compound	symmetry	system	functional	remark	result	expt.
GdCl3	P63/m	-	PBEsol	-	net magnetic moment 1.75 μB/atom	saturation moment per atom = 1.75 μB
BiSb3SeTe5	Cm	I substituting for Te (site 1 of 5), 1 in 15	LDA	-	calculated gap between filled and empty levels 0.000 eV	-
orthorhombic antimony triselenide	-	nanosheet, 2-layer-thick film	r2SCAN+D4	-	ionization energy 5.19 eV	Sb2Se3 (orthorhombic, Pbnm setting, Pnma): ionisation energy = 5.13 eV ((100) face, XPS valence band edge and secondary electron cut-off)
Ga4TeSe2S	P3m1	neutral Se-on-Te antisite, 32-atom cell	PBE+D3(BJ)	-	mean outward shift of the defect site's first shell of neighbours -0.045 Å; largest shift of a host atom 0.045 Å	-
hexagonal InGaO3	-	neutral gallium self-interstitial, pure-element reservoirs, 30-atom supercell	MACE-MPA-0 (machine-learned potential)	-	formation energy 3.55 eV	-
NbMoN2	P-3m1, trigonal	manganese on the molybdenum site, substituted fraction x = 1/8	PBE	-	density of states within about 0.4 eV of the Fermi level 0.361 states/eV per atom; spin polarisation near the Fermi level 10.33 %; net spin moment of the cell 4.205 μB; largest spin moment on one atom 4.022 μB	-
Al2GaAs3	Imm2, orthorhombic	(010) facet, 18.3 Å thin film	HSE06@PBE	-	electron affinity 3.93 eV	-
GaAl2P3	I-4m2, tetragonal	-	HSE06@PBE	-	calculated smallest direct gap 2.594 eV	-
LuScSbBi	R3m, rhombohedral	(11-20) facet, 4.3 Å thin film	PET-OMAD-S (machine-learned potential)	-	surface energy 0.78 J/m2	-
YPtGa3	I-4m2	(100) surface, 8.1 Å film	PBE	doubtful: it includes the strain energy of another functional's geometry	surface energy 1.05 J/m2	-
ScYO3	C2/m, monoclinic	-	PBEsol	-	lattice constant a 12.06 Å; lattice constant b 3.280 Å; lattice constant c 6.991 Å	-
HfZrSe4	R-3m	neutral Zr vacancy, 24-atom cell	r2SCAN	-	mean outward shift of the defect site's first shell of neighbours 0.067 Å; largest shift of a host atom 1.535 Å	-